[HSE06 hybrid DFT] tetragonal KNaSO4 (I-4, no. 82): volume = 17 Å³/atom; vs measured: KNaSO4 (P3m1): volume = 13.96 Å³/atom (diffraction)
[r²SCAN+rVV10] rhombohedral FeRuF6 (R-3, no. 148): energy above competing phases = 14 meV/atom
[DFT (PBE)] tetragonal EuCuAs (I41md, no. 109): energy of formation = -0.8 eV/atom
[HSE06 hybrid DFT] PbF2 (P31m): net moment = 0.0 μB/atom
[r2SCAN meta-GGA] Li4MgOsO6 (C2) (remark: the magnetic order is undecided): largest atomic moment = 0.87 μB, magnetisation = 0.00 T, lead of parallel spins over the best other order = -1 meV per magnetic atom
[r²SCAN+U] rhombohedral RbNaCr2O4 (R-3m, no. 166): calculated band gap = 3.2 eV
[DFT (PBE)] hexagonal Ta4SiC3 (P63/mmc, no. 194): energy of formation = -0.6 eV/atom
[r2SCAN meta-GGA] cubic AgCo8S8 (Fm-3m, no. 225): largest atomic moment = 1.04 μB, magnetisation = 0.00 T, size of the spin polarisation at Fermi level = 0.0 %, lead of parallel spins over the best other order = -25 meV per magnetic atom
[DFT (PBE)] orthorhombic Cs2Tl2Bi (Cmce, no. 64): volume = 54 Å³/atom
[r²SCAN+rVV10] rhombohedral CsZrSe2 (R-3m, no. 166): volume = 28 Å³/atom
[r²SCAN+U] Rb2GaCrCl6 (Fm-3m): density = 3.08 g/cm³, energy above competing phases = 75 meV/atom
[r2SCAN meta-GGA] CsCl-type LaAg: density = 7.37 g/cm³, energy above competing phases = 8 meV/atom, cohesive energy = 3.66 eV/atom, states at Fermi level = 0.75 per eV per atom